Simulation summary

cubic strontium titanium trioxide in Pm-3m, No. 221 by DFT-PBE -> polycrystalline shear modulus in the Voigt-Reuss-Hill approximation 108.7 GPa, Hill-averaged Young's modulus 268.7 GPa, stiffness matrix element C11 312.9 GPa, stiffness matrix element C12 97.91 GPa, stiffness matrix element C44 109.5 GPa; vs observed: shear modulus 116.8 GPa, Young's modulus 285 GPa, C11 322 GPa (cubic perovskite, resonant ultrasound spectroscopy), C12 102 GPa (cubic perovskite, single crystal, 300 K, resonant ultrasound spectroscopy), C44 125 GPa (cubic perovskite, resonant ultrasound spectroscopy)
HgCd<sub>3</sub>S<sub>3</sub>Se in P3m1, No. 156 by PBE0@PBE -> computed minimum vertical band gap 1.590 eV
WMoO<sub>6</sub> in Amm2, No. 38 by rev-vdW-DF2 -> computed minimum vertical band gap 0.934 eV
LaTi<sub>3</sub>Si<sub>4</sub> in Pm, No. 6, -2.4% (010) biaxial strain by MACE-MPA-0 (machine-learned potential) -> total energy per atom referenced to zero strain 12.90 meV/atom, mean in-plane stress (negative in compression) -5.034 GPa
γ-anhydrous calcium sulfate in P6<sub>2</sub>22, No. 180 by DFT (LDA) -> computed energy band gap 6.09 eV
yttrium orthotantalate in Pmn2<sub>1</sub>, No. 31 by DFT-PBEsol -> computed minimum vertical band gap 4.548 eV; vs observed: YTaO4 (C2/c): optical gap 5.0 eV (single crystal, absorption edge from Tauc plots of polarized transmittance)
FeSi-type RuSi in P213 by DFT-PBE (remark: without LO-TO splitting) -> highest phonon wavenumber at q = 0 (without LO–TO splitting) 437 cm-1
zinc blende ZnS in F-43m, No. 216, under uniaxial strain of -0.8% in the [110] direction by RPBE -> average high-frequency dielectric constant 5.763, orientationally averaged refractive index in the long-wavelength limit 2.401; vs observed: unstrained ZnS (cubic, F-43m): electronic permittivity 5.13, refractive index 2.35 (at 633 nm, bulk, mean index)